Computed values

AgBrCl (P21/m) was studied in HSE06+D3(BJ), where its mean atomic volume equals 25 Å³/atom.
When unstrained Cu2ZnSnS4 (I-4) is measured, the volume is 20.02 Å³/atom (293 K, diffraction). Within PET-OMat-S (machine-learned potential), kesterite copper zinc tin sulfide (+2.4% biaxial strain in the (001) plane) is found to have a mean atomic volume of 21 Å³/atom.
Within r2SCAN+rVV10, La2Ir2Ni intermetallic (Immm) (+1.5% biaxial strain in the (001) plane) is found to have a mean atomic volume of 21 Å³/atom.
Within HSE, Mg2Au2Ga (C2/m) is found to have a mean atomic volume of 19 Å³/atom.
Within r2SCAN+rVV10, V2S3Se (Pm) is found to have a mean atomic volume of 18 Å³/atom.
Within PET-OMat-S (machine-learned potential), Zn2LaS3 (P-3m1) (remark: doubtful: it relaxed to a cell whose proportions differ from the given one's by over 8%) is found to have a mean atomic volume of 21 Å³/atom.
Within HSE, VW2 intermetallic (I4/mmm) is found to have a mean atomic volume of 15 Å³/atom.
Within GGA-PBEsol, K2SCl4Br2 (I4/m) is found to have a mean atomic volume of 27 Å³/atom.
Within PET-MAD-S 1.6 (machine-learned potential), Mg2C3 (C2/m) (-1.5% biaxial strain in the (100) plane) is found to have a mean atomic volume of 11 Å³/atom.
Cd3Se2Te (P3m1) was studied in GGA-PBEsol, where its mean atomic volume equals 30 Å³/atom.
Within r²SCAN, Zr2RuN3 (zirconium ruthenium nitride) (P-3m1) is found to have a mean atomic volume of 11 Å³/atom.
Within r2SCAN+SOC, KRbLiVTe4 (I-4) is found to have a mean atomic volume of 38 Å³/atom.